Simulation summary

compound & symmetry & case & method & remark & result & experimental value \\
\hline
ordered In0.5Al0.5N & Cm & +3% [100] uniaxial strain & r2SCAN+D4 & - & calculated electronic band gap 1.73 eV & In0.5Al0.5N (alloy, wurtzite, P63mc): optical gap = 2.56 eV (film, sputtered on sapphire, degenerate n-type 10^20-10^21 cm-3, Burstein-Moss shifted) \\
Cs5SrCaP3 & I-4m2 & - & PBE & - & reciprocal of the direction-averaged inverse hole effective mass 0.670 m₀ & - \\
HfMoSi2C4 & P3m1 & -2% biaxial strain in the (0001) plane & r2SCAN & - & strain energy 13.07 meV atom⁻¹; half-trace of the in-plane stress tensor (compression negative) -8.648 GPa & - \\
awaruite (Ni3Fe) & - & -4.5% biaxial strain in (001), no Poisson relaxation & PBE & - & magnetic moment 1.16 Bohr magnetons per atom & unstrained Ni3Fe (Cu3Au type, Pm-3m): saturation moment per atom = 1.2 μB (ordered, approximate) \\
NaMgHBr2 & P2/m & constrained to the NaMgHCl2 lattice & HSE06@PBE & - & calculated smallest direct gap 5.381 eV & - \\
TaW4CN4 & P-6m2 & +3% biaxial strain in (0001), no Poisson relaxation & PBE & - & strain energy 45.04 meV atom⁻¹; half-trace of the in-plane stress tensor (compression negative) 21.42 GPa & - \\
CuBiSCl2 & Cmcm & - & PBE & - & cell volume per atom 22.7 Å3/atom & volume = 21.81 Å³/atom (diffraction) \\
WSeS & P-6m2 & -1.2% biaxial strain in the (0001) plane & PBE+D3(BJ) & - & cell length a 3.177 angstrom; lattice parameter c 25.05 angstrom; crystallographic density Dx 8.944 g/cm^3; average nearest-neighbor distance 2.455 angstrom; shortest Se–X distance (X in the first shell) 2.519 angstrom; distance from Se to its farthest first-shell neighbor 2.525 angstrom & - \\
La4Ni3O10 & I4/mmm & +1.5% uniaxial strain along [001] & PBEsol & - & magnetic moment 0.00 Bohr magnetons per atom & - \\
Cd3In2SiO8 & Cm & - & PBE & - & cell volume per atom 13.7 Å3/atom & - \\
Sn2Ge2STe3 & Cm & -1% biaxial strain in the (010) plane & PBEsol0 & - & calculated smallest direct gap 1.325 eV & - \\
ordered InSb0.75P0.25 & P-43m & - & r2SCAN & - & lowest ω_opt(Γ) (< 0 if imaginary) 45.03 cm⁻¹ & - \\
TiSn3Te8 & P-3m1 & - & PBE+D3(BJ) & - & D(E) averaged from about 0.4 eV below to about 0.4 eV above EF 0.619 states/eV per atom & - \\
YCo2Ge2 & I4/mmm & - & RPBE & - & cell volume per atom 16.3 Å3/atom & - \\
AgGaHf2O6 & P4/mmm & - & PBE & - & calculated electronic band gap 0.00 eV & - \\
SnCSiO6 & P2 & - & PBE & - & ΔHf -1.60 eV per atom & - \\
Mg3Zn2O5 & C2/m & +3% uniaxial strain along [001], other dimensions held & PBE & - & electron effective mass 0.27 m₀ & - \\
rocksalt BaO & Fm-3m & - & PBEsol & doubtful & ε(0) 66.7 & static permittivity = 31.1 (two-terminal capacitance at 1 MHz) \\
ordered Sn0.375Si0.625 & Amm2 & - & PBEsol & - & ΔHf 0.15 eV per atom & - \\
TiMg & Pm-3m & - & PBEsol & - & crystallographic density Dx 3.263 g/cm^3; average nearest-neighbor distance 2.879 angstrom; cell length a 3.324 angstrom; d_min(Ti–any atom) 2.879 angstrom & - \\
FeSi & Pm-3m & - & LDA & doubtful: it includes the strain energy of another functional's geometry & ΔE relative to P213 5.42 meV atom⁻¹ & - \\
Cr2F5 & C2/c & - & HSEsol & - & maximum local spin moment 3.751 μ_B & ordered moment = 3.59 μB (for Cr, 2 K, neutron powder diffraction) \\
Al2NP & P3m1 & +2.4% [1-100] uniaxial strain & PW91 & doubtful: the k-mesh, or the interpolation on it, may be too coarse; without LO-TO splitting & highest-frequency Γ mode without LO–TO splitting 628 cm⁻¹ & - \\
Co2NiSi6 & C2/c & - & MACE-MPA-0 (machine-learned potential) & - & cell volume per atom 13.1 Å3/atom & - \\